{"compound": "Mg3HgSe4", "space_group": "#65", "method": "r2SCAN", "energy of formation [eV per atom]": -1.07}
{"compound": "Mg3AuAl3Si2", "space_group": "#189", "method": "r2SCAN", "density of states within about 0.2 eV of the Fermi level [states/eV per atom]": 0.231}
{"compound": "CsKMg2SbAs", "space_group": "Imm2", "method": "r2SCAN+SOC", "hole mass (harmonic mean over directions) [m_e]": 0.553, "energy of mixing from CsKMg2Sb2 and CsKMg2As2 in the P4mm structure [meV/atom]": 9.308}
{"compound": "GeH4", "space_group": "#15", "system": "under 8 GPa", "method": "rVV10", "volume [Å³ per atom]": 8.5}
{"compound": "BaMnSb", "space_group": "P4/nmm", "method": "PBEsol", "remark": "not the ground state", "density [g/cm³]": 6.172, "mean distance to the nearest neighbour [Å]": 2.974, "lattice constant a [Å]": 4.709, "lattice constant c [Å]": 7.621, "mean distance from the Sb site to its 4 nearest neighbours [Å]": 2.760}
{"compound": "TaRu3Si2", "space_group": "#123", "method": "HSE06", "density of states within about 0.4 eV of the Fermi level [states/eV per atom]": 0.386}
{"compound": "Ti6PdSb2", "space_group": "#189", "method": "PET-OMAD-S (machine-learned potential)", "elastic constant C44 [GPa]": 71.17, "Poisson's ratio (Hill average)": 0.316, "longitudinal speed of sound in a polycrystal [km/s]": 5.370, "transverse speed of sound in a polycrystal [km/s]": 2.783, "elastic Debye temperature [K]": 356.9}
{"compound": "TiRh7", "space_group": "#225", "method": "MS-B86bl", "energy of formation [eV per atom]": -0.36}
{"compound": "Nb2Ru3Al", "space_group": "#65", "method": "optB88-vdW", "density of states within about 0.2 eV of the Fermi level [states/eV per atom]": 0.655}
{"compound": "Rb3ICl2F6", "space_group": "#12", "method": "PBEsol+D3(BJ)", "remark": "doubtful: it includes the strain energy of another functional's geometry", "energy of mixing from RbClF2 and RbIF2 in the R-3m structure [meV/atom]": 3.709}
{"compound": "HfZrSe3Te", "space_group": "#156", "system": "+2% (0001) biaxial strain, out-of-plane dimension fixed", "method": "r2SCAN+rVV10", "remark": "without LO-TO splitting", "top optical phonon [cm⁻¹]": 242}
{"compound": "Nb2MoAu", "space_group": "#225", "method": "PBEsol", "volume [Å³ per atom]": 16.9}
{"compound": "Mo3Ni", "space_group": "Pm-3n", "system": "on the lattice of Ta3Ni", "method": "PBEsol", "lowest optical phonon at the zone centre (negative if imaginary) [cm⁻¹]": 89.32}
{"compound": "Rb2TiCl2I4", "space_group": "#12", "method": "HSE06", "calculated band gap [eV]": 2.03}
{"compound": "Cs2Se2O5", "space_group": "#1", "method": "SevenNet-l3i5 (machine-learned potential)", "bulk modulus [GPa]": 9}
{"compound": "MoAl5", "space_group": "#182", "method": "r2SCAN", "lattice constant a [Å]": 4.870, "lattice constant c [Å]": 8.826, "density [g/cm³]": 4.229, "mean distance to the nearest neighbour [Å]": 2.737, "observed": "a = 4.912, c = 8.86 Å (diffraction); MoAl5 (phase not stated): density = 3.981 g/cm³ (X-ray)"}